RbMnO2 in #14 | r²SCAN+U+rVV10 (remark: the magnetic order is undecided) | total magnetic moment per atom 1.00 μ_B/atom
Ti2Ta2VC5 in I4/mmm | r²SCAN | computed band-gap energy 0.00 eV
Ni2GeF8 in C2/m | r²SCAN+rVV10 | site magnetic moment (max.) 1.69 Bohr magnetons | saturation magnetisation μ_0M_s 0.00 T | ferromagnetic stabilization energy relative to the lowest competing magnetic order -1 meV per magnetic atom
AgScP2S6 in #163 | r²SCAN+rVV10 | volume per atom 21.2 A^3/atom; vs measured: volume 21.28 Å³/atom (diffraction)
MnF2 in #227 | PBE | site magnetic moment (max.) 3.94 Bohr magnetons | saturation magnetisation μ_0M_s 0.00 T | ferromagnetic stabilization energy relative to the lowest competing magnetic order -85 meV per magnetic atom; vs measured: MnF2 (rutile, P42/mnm): ordered moment 5 μB (for Mn)
Sr2GdOsO6 in C2/m | r²SCAN | site magnetic moment (max.) 6.82 Bohr magnetons | saturation magnetisation μ_0M_s 0.00 T | ferromagnetic stabilization energy relative to the lowest competing magnetic order -41 meV per magnetic atom
Pb2Ac2O7 in #227 | DD-r²SCANH with spin-orbit coupling | excess of the smallest direct bandgap over the fundamental bandgap at the DD-r2SCANH level 0.00 eV
SrNbO2N in #46 | r²SCAN+rVV10 | volume per atom 13.3 A^3/atom
SrRhO3 in #62 | r²SCAN | formation energy from the elements -1.83 eV per atom
PtSnS in #29 | r²SCAN | volume per atom 19.5 A^3/atom
TlAgCd2S4 in #82 | r²SCAN+rVV10 | total magnetic moment per atom 0.00 μ_B/atom
ThRh in Pnma | r²SCAN | formation energy from the elements -0.97 eV per atom; vs measured: ThRh (orthorhombic, Cmcm): formation enthalpy -232.6 kJ/mol, or -1.205 eV/atom (298 K)
FePtF5 in #2 | r²SCAN+U | computed E_g^dir 1.10 eV
ThSi2 in P6/mmm | r²SCAN | shear modulus 51 GPa | Young's modulus of elasticity 133 GPa
CsLiMgI4 in #23 | the RPA on the volume (on PBEsol's orbitals) | RPA equilibrium volume 43.76 A^3/atom
Rb3TmF6 in #225 | r²SCAN | formation energy from the elements -3.56 eV per atom
Li3AgI4 in Pmn21 | r²SCAN+rVV10 | total magnetic moment per atom 0.00 μ_B/atom
LaZnGa in #186 | r²SCAN | volume per atom 23.2 A^3/atom
B82-Zr2Al in P63/mmc | r²SCAN | formation energy from the elements -0.39 eV per atom
MgCoMnO4 in #74 | r²SCAN+U | computed E_g^dir 0.75 eV
YV2Si2 in #139 | PBE | formation energy from the elements -0.63 eV per atom
TmBiPo3 in #160 | optB86b-vdW | formation energy from the elements -0.59 eV per atom
CrVO3 in Ibca | r²SCAN+U (remark: the magnetic order is undecided) | total magnetic moment per atom 0.60 μ_B/atom
chalcopyrite MgSiP2 in I-42d | HSE06 | computed E_g^dir 1.96 eV; vs measured: band gap 2.2 eV
SrEuNi4P4 in P4/mmm | r²SCAN | total magnetic moment per atom 0.00 μ_B/atom
KEuNb2O6 in #44 | r²SCAN | formation energy from the elements -2.96 eV per atom
Ag3Pd3O8 in #166 | r²SCAN | total magnetic moment per atom 0.07 μ_B/atom
CaThNi4 in #216 | r²SCAN | formation energy from the elements -0.26 eV per atom
MnFe4B2P in #140 | r²SCAN | theoretical density 7.05 g/cm³ | signed distance to the hull of all other phases (positive above) 38 meV/atom | energy of cohesion 5.03 eV per atom | D(E_F) 0.58 per eV per atom
K2PdBr6 in Fm-3m | r²SCAN | theoretical density 4.00 g/cm³ | signed distance to the hull of all other phases (positive above) -57 meV/atom | energy of cohesion 2.65 eV per atom
SrCoOSe in P63mc, compare: mixture | PBEsol | V_0 (PBEsol) 18.85 A^3/atom | E_f (PBEsol) -1.455 eV per atom | maximum local magnetic moment (PBEsol) 1.82 Bohr magnetons
kaolinite (Al2Si2O5(OH)4) | DD-r²SCANH | computed band-gap energy 9.73 eV